Computed values

Nb (Fd-3m, no. 227) was studied in OFR2, where its mean atomic volume equals 18.4 A^3/atom. Experimentally, Nb (Im-3m) has a volume of 18.07 Å³/atom (diffraction).

Within HSE06 hybrid DFT, chalcopyrite ZnSiAs2 (I-42d) (at 3 GPa) is found to have a mean atomic volume of 20.8 A^3/atom.

Within HSE06 hybrid DFT, Y2PTe (C2/m, no. 12) is found to have a mean atomic volume of 25.6 A^3/atom.

Within r2SCAN meta-GGA, AlPS4 (I-4, no. 82) (under biaxial strain of +1% in the (001) plane) is found to have a mean atomic volume of 22.9 A^3/atom. Measurements on unstrained AlPS4 (P222) find a volume of 23.99 Å³/atom (diffraction).

Within SevenNet-0 (machine-learned potential), HgRb2Se (Fm-3m, no. 225) is found to have a mean atomic volume of 36.5 A^3/atom.

Within r2SCAN meta-GGA, PdLaGe2Si (I4mm, no. 107) is found to have a mean atomic volume of 19.6 A^3/atom.

Within r2SCAN meta-GGA, SrCsCO3F (P-6m2, no. 187) is found to have a mean atomic volume of 17.7 A^3/atom.

Within HSE06+D3(BJ), Ta4Ti4Se3S (I4mm, no. 107) is found to have a mean atomic volume of 16.6 A^3/atom.

stishovite (SiO2) (uniaxial [100] strain of -1%) was studied in non-SCC DFTB (tight binding), where its mean atomic volume equals 7.5 A^3/atom. As measured, unstrained SiO2 (P42/mnm) has a volume of 7.75 Å³/atom (diffraction).

Tl2HgSiSe4 (I-42m) was studied in DFT (PBEsol), where its mean atomic volume equals 31.1 A^3/atom.

Within TM, PdTi2 (Fmmm, no. 69) is found to have a mean atomic volume of 15.8 A^3/atom. Experiment gives PdTi2 (I4/mmm) a volume of 16.00 Å³/atom (diffraction).

CaBaF2 (C2/m, no. 12) was studied in HSE06 hybrid DFT, where its mean atomic volume equals 26.5 A^3/atom.

ReB (Pnma, no. 62) was studied in DFT (PBEsol), where its mean atomic volume equals 10.1 A^3/atom.

Within DFT (PBEsol), CuAuK2Te2 (C2/m, no. 12) is found to have a mean atomic volume of 34.8 A^3/atom.

ZrIr2Zn (P4/mmm) was studied in HSE12s, where its mean atomic volume equals 15.4 A^3/atom.

Within HSE03, GaCuNiLa (R3m, no. 160) (uniaxial [1-100] strain of +3%) is found to have a mean atomic volume of 19.3 A^3/atom.

Zn4OTe3 (P-43m, no. 215) was studied in SevenNet-0 (machine-learned potential), where its mean atomic volume equals 24.8 A^3/atom.

Eu2PdPtGe6 (Amm2) was studied in DFT (PBEsol), where its mean atomic volume equals 19.6 A^3/atom.

MgCsH3 (R-3m, no. 166) was studied in DFT (PBEsol), where its mean atomic volume equals 16.0 A^3/atom.

Be4Br6ICl (P1, no. 1) was studied in DFT-LDA, where its mean atomic volume equals 25.3 A^3/atom.

Within PET-OMat-S (machine-learned potential), AlGa4As2P3 (Imm2, no. 44) is found to have a mean atomic volume of 21.9 A^3/atom.

Al2B3N5 (R3m) (at 10 GPa) was studied in LAK, where its mean atomic volume equals 7.5 A^3/atom.

Within rev-vdW-DF2, GaAlIn2P2Sb2 (Pm, no. 6) is found to have a mean atomic volume of 27.5 A^3/atom.

Within r2SCAN meta-GGA, AlScN2 (P3m1, no. 156) (under biaxial strain of -0.8% in the (0001) plane) is found to have a mean atomic volume of 12.3 A^3/atom.